FePt2Ni (#47), (110) face, 8.6 Å film by RPBE => density of states within about 0.2 eV of the Fermi energy 1.033 states/eV per atom, spin polarization around the Fermi energy -56.40 %, largest atomic spin magnetic moment 3.234 μ_B
2H-SiC (P63mc), (10-10) surface, 8.0 Å film, hydrogen-capped by PBEsol => electron affinity 2.1 eV
NiAs-type MnSb, (10-10) face, 14.2 Å film by PBEsol (remark: doubtful: it includes the strain energy of another functional's geometry) => surface energy 1.1 J m-2
cubic RbCaF3, neutral rubidium-site vacancy, 40-atom cell by HSE06 => calculated largest energy gap near the Fermi level 8.263 eV, total spin magnetic moment of the cell 1 μ_B [lab value: undoped RbCaF3 (Pm-3m): band gap 10.9 eV]
InSbSe3, neutral selenium antisite on the antimony site in a sheet, 20-atom cell by PBEsol (remark: doubtful) => work function Φ 4.9 eV
Ni3Cu (I4/mmm), (100) surface, 7.1 Å film by MEAM (force field) => surface energy 1.7 J m-2
PbCdSSe (#160), (11-20) face, 8.3 Å film by HSE06@PBE => electron affinity 3.3 eV
Sc6GaAlC2 (#123), neutral gallium self-interstitial, 30-atom cell, from the pure elements by SevenNet-l3i5 (machine-learned potential) => formation energy 1.6 eV
MnNi4 (I4/mmm) by PET-OMat-S (machine-learned potential) => C44 133.1 GPa, VRH Poisson's ratio 0.184, longitudinal sound velocity v_l (polycrystalline) 5.213 km/s, isotropic aggregate V_S 3.243 km/s, Debye temperature from elastic wave velocities 481.6 K
Ta4GeC3 (P-43m) by LDA => density of states within about 0.4 eV of the Fermi energy 0.418 states/eV per atom
Nb4P4SeS3 (C2) by PBEsol => enthalpy of mixing ΔH_mix from the Immm end members NbPSe and NbPS 7.732 meV per atom
HfSSe (P3m1) by PBE+D3(BJ) => unit-cell edge length a 3.660 angstrom, c 5.912 angstrom
La2ScInO6 (#14), (010) face, 8.8 Å film by PBEsol => mean NN distance 2.125 angstrom, separation of the film's two opposite outermost atomic planes 7.636 angstrom, shortest interatomic contact 1.980 angstrom
Ge5SiN8 (#82), neutral germanium-site vacancy (site 1 of 2), 28-atom cell by AM05 => total spin magnetic moment of the cell 4 μ_B, largest atomic spin magnetic moment 0.673 μ_B
In2TeSe (Cm) by MACE-MPA-0+D3(BJ) (machine-learned potential) => ΔH_f -0.4 eV/atom
Ge3SiO8 (#5), neutral germanium self-interstitial, 24-atom cell by HSE06@PBE => calculated largest energy gap near the Fermi level 3.819 eV, calculated energy of the lowest unoccupied state relative to the highest occupied state 3.819 eV